Calculated properties

Calculations on a (010) slab of W2GeSi3 (Amm2) (4.6-Å-thick slab) with DFT (PBEsol) yield a N(E) within ~0.2 eV of E_F of 0.841 states/eV per atom. With DFT (PBEsol), we obtain for a (11-20) slab of GaInS3 (R3c) (6.4-Å-thick slab) an ionisation energy of 6.30 eV. Calculations on a (110) slab of BiPd2SrP (I4mm) (6.6-Å-thick slab) with r2SCAN meta-GGA yield a surface energy per unit area of 0.68 J m-2. Calculations on Fe3GaO6 (R3) with DFT (PBE) yield a net spin moment of 0.70 μB per atom. With AM05, we obtain for Ag3CuBr4 (P-43m) an enthalpy of formation of -0.30 eV/atom. With DFT (PBEsol), we obtain for silicon substituting for phosphorus (Si_P) (site 1 of 2) in Ga2PAs (R3m) (dopant: Si, 12.5%) a cell length a of 3.923 Å, a length of lattice vector c of 38.63 Å, a ⟨d_NN⟩ (dopant site, 4-fold coordination) of 2.372 Å and a volume change per atom of 0.497 %. Calculations on a (101) slab of CoMo2 (I4/mcm) (9.2-Å-thick slab) with PET-OMat-S (machine-learned potential) yield a surface energy per unit area of 2.87 J m-2. Calculations on PtTiGe (R3m) (-0.5% biaxial strain in the (111) plane) with DFT (PBE) yield a theoretical largest energy gap near the Fermi level of 0.872 eV and a theoretical occupied-unoccupied gap of 0.872 eV. Calculations on a (100) slab of ZnMgO2 (Pmn2_1) (8.3-Å-thick slab) with PBE0@PBE yield a conduction band minimum below the vacuum level of 3.02 eV. Calculations on a 2D form of Sc3SbTe6 with PET-OMAD-S (machine-learned potential) yield an enthalpy of formation of -0.91 eV/atom. With MACE-MPA-0 (machine-learned potential), we obtain for PtSnMn2Cu4S8 (Amm2) an atomic volume of 19.6 Å^3/atom. Calculations on Ga3NAs2 (Imm2) with DFT (PBE) yield an enthalpy of formation of -0.22 eV/atom. With PET-OMAD-S (machine-learned potential), we obtain for a neutral Si vacancy (site 2 of 4) in Si3C2Ge (Pmm2) (24-atom cell, from the pure elements) a formation enthalpy of 0.87 eV. With DFT (PBEsol), we obtain for GeSi14C (P3m1) a cell length a of 3.750 Å and a length of lattice vector c of 24.90 Å. With DFT (PBEsol), we obtain for monoclinic Cr5Te8 (C2/m) a cell length a of 11.88 Å, a b-axis lattice constant of 7.752 Å and a length of lattice vector c of 8.900 Å. With PBE+D3(BJ), we obtain for Bi4Se2S3Te (Cm) a theoretical band gap of 0.43 eV. Calculations on the (11-20) surface of PbSiGe2 (R3m) (6.3 Å film) with DFT (PBE) yield a vacuum work function of 4.18 eV. With HSE06 hybrid DFT, we obtain for a (11-20) slab of Al2PAs (P3m1) (5.9-Å-thick slab) an ionisation energy of 6.03 eV. With DFT (PBEsol), we obtain for carbon substituting for nitrogen (C_N) in WC-type niobium mononitride (1/18 substitution) a cell length a of 2.939 Å, a length of lattice vector c of 2.853 Å, a ⟨d_NN⟩ (dopant site, 6-fold coordination) of 2.216 Å and a volume change per atom of 0.220 %. Calculations on Sc2AlGaN4 (Cm) with DFT-LDA yield an atomic volume of 9.9 Å^3/atom. With PET-OMAD-S (machine-learned potential), we obtain for SnSi2Ge3 (I-4m2) an atomic volume of 23.4 Å^3/atom. With DFT-LDA, we obtain for chlorine substituting for oxygen (Cl_O) in CaC2-type barium peroxide (dopant: Cl, 10%) a theoretical largest energy gap near the Fermi level of 1.948 eV and a theoretical occupied-unoccupied gap of 0.000 eV. With optB86b-vdW, we obtain for a sheet of TaSe2 (P63/mmc) (1 layer) a vacuum work function of 5.54 eV. As measured, TaSe2 (P63/mmc) has a work function of 5.5 eV (film, 4 layers, in-situ ultraviolet photoemission). Calculations on a (010) slab of SnGe4Si (Imm2) (hydrogen-terminated film, 6.2 Å thick) with DFT (PBEsol) yield a conduction band minimum below the vacuum level of 3.52 eV.